First-principles data

Crystal; Space group; Case; Theory; Result; experimental value
L12 trinickel aluminide; -; +0.8% uniaxial strain along [111]; vdW-DF2; net magnetic moment μ 0.17 μB per atom; unstrained Ni3Al (Pm-3m): net moment = 0.0563 μB/atom (at a low temperature)
Ba2Cu2La2S3Se3; Pm; +1.5% biaxial strain in the (001) plane; GGA-PBEsol; volume per atom 27.3 Å³/atom; -
Ge2LaZn; P21/m; -; SevenNet-0 (machine-learned potential); volume per atom 21.7 Å³/atom; -
GeHg2S4; I-42m; -; HSE06; formation energy from the elements -0.29 eV/atom; -